Formula & Space group & Case & Theory & Remark & Result & lab value \\
\hline
NbNiAs2 & Pnma & - & PBEsol+DMFT at 600 K with a fixed double counting, paramagnetic & - & paramagnetic DMFT band gap 0.0 eV; effective mass enhancement from dynamical mean-field theory 1.15; DMFT electronic specific heat coefficient per formula unit 4.1 mJ/(mol K²); maximum DMFT instantaneous local moment √⟨m_z²⟩ 1.72 Bohr magnetons; largest long-time local moment (z component, paramagnetic DMFT) 0.07 Bohr magnetons & - \\
MnCoB$_{3}$ & #63 & - & r2SCAN+DMFT at 600 K with a fixed double counting, paramagnetic & - & paramagnetic DMFT band gap 0.0 eV; maximum DMFT instantaneous local moment √⟨m_z²⟩ 2.26 Bohr magnetons; largest long-time local moment (z component, paramagnetic DMFT) 1.41 Bohr magnetons & - \\
monoclinic Ba$_{2}$CoSi$_{2}$O$_{7}$ & - & double counting: following, bands: pbesol, kelvin: 300 & PBEsol+DMFT at 300 K, paramagnetic & - & paramagnetic DMFT band gap 5.0 eV; largest long-time local moment (z component, paramagnetic DMFT) 2.90 Bohr magnetons; maximum DMFT instantaneous local moment √⟨m_z²⟩ 2.89 Bohr magnetons & - \\
Fe$_{6}$Co & #166 & - & r2SCAN+DMFT at 600 K with a fixed double counting, paramagnetic & - & paramagnetic DMFT band gap 0.0 eV; maximum DMFT instantaneous local moment √⟨m_z²⟩ 2.46 Bohr magnetons; largest long-time local moment (z component, paramagnetic DMFT) 2.01 Bohr magnetons & - \\
Ti$_{3}$Mn & #225 & double counting: fixed, bands: pbesol, kelvin: 600 & PBEsol+DMFT at 600 K with a fixed double counting, paramagnetic & - & paramagnetic DMFT band gap 0.0 eV; effective mass enhancement from dynamical mean-field theory 1.50; DMFT electronic specific heat coefficient per formula unit 31.6 mJ/(mol K²); DMFT persistent local moment 0.97 Bohr magnetons; maximum DMFT instantaneous local moment √⟨m_z²⟩ 2.38 Bohr magnetons & - \\
YNiSn & Pnma & - & PBEsol+DMFT at 600 K with a fixed double counting, paramagnetic & - & paramagnetic DMFT band gap 0.0 eV; effective mass enhancement from dynamical mean-field theory 1.16; DMFT electronic specific heat coefficient per formula unit 5.0 mJ/(mol K²); maximum DMFT instantaneous local moment √⟨m_z²⟩ 0.99 Bohr magnetons; largest long-time local moment (z component, paramagnetic DMFT) 0.10 Bohr magnetons & - \\
MnGe & #194 & - & r2SCAN+DMFT at 600 K with a fixed double counting, paramagnetic & - & paramagnetic DMFT band gap 0.0 eV; maximum DMFT instantaneous local moment √⟨m_z²⟩ 3.15 Bohr magnetons; largest long-time local moment (z component, paramagnetic DMFT) 2.86 Bohr magnetons & MnGe (P213): band gap 0 eV (a metal, no gap) \\
NdFe2Ge2 & I4/mmm & - & r2SCAN+DMFT at 600 K with a fixed double counting, paramagnetic & 4f levels left out; 4f moments left out & paramagnetic DMFT band gap 0.0 eV; maximum DMFT instantaneous local moment √⟨m_z²⟩ 2.21 Bohr magnetons; largest long-time local moment (z component, paramagnetic DMFT) 1.46 Bohr magnetons & - \\
Ti2Zn2In & Cmmm & - & PBEsol+DMFT at 600 K with a fixed double counting, paramagnetic & - & paramagnetic DMFT band gap 0.0 eV; effective mass enhancement from dynamical mean-field theory 1.34; DMFT electronic specific heat coefficient per formula unit 11.1 mJ/(mol K²); maximum DMFT instantaneous local moment √⟨m_z²⟩ 1.75 Bohr magnetons; largest long-time local moment (z component, paramagnetic DMFT) 0.31 Bohr magnetons & - \\
Mn2Fe5Al & P4/mmm & j: 0.85, double counting: fixed, bands: pbesol, kelvin: 600 & PBEsol+DMFT at 600 K with J = 0.85 eV and a fixed double counting, paramagnetic & - & paramagnetic DMFT band gap 0.0 eV; largest long-time local moment (z component, paramagnetic DMFT) 3.03 Bohr magnetons; maximum DMFT instantaneous local moment √⟨m_z²⟩ 3.31 Bohr magnetons & - \\
LaCo$_{2}$Ga & #51 & - & PBEsol+DMFT at 600 K with a fixed double counting, paramagnetic & - & paramagnetic DMFT band gap 0.0 eV; effective mass enhancement from dynamical mean-field theory 1.90; DMFT electronic specific heat coefficient per formula unit 33.1 mJ/(mol K²); maximum DMFT instantaneous local moment √⟨m_z²⟩ 1.56 Bohr magnetons; largest long-time local moment (z component, paramagnetic DMFT) 0.67 Bohr magnetons & - \\
monoclinic NiWO$_{4}$ & - & u: 7.1, double counting: following, bands: r2scan, kelvin: 600 & r2SCAN+DMFT at 600 K with U = 7.1 eV, paramagnetic & - & paramagnetic DMFT band gap 3.3 eV; largest long-time local moment (z component, paramagnetic DMFT) 1.82 Bohr magnetons; maximum DMFT instantaneous local moment √⟨m_z²⟩ 1.87 Bohr magnetons & NiWO4 (monoclinic wolframite, P2/c): band gap 3.0 eV (powder, 300 K, optical absorption) \\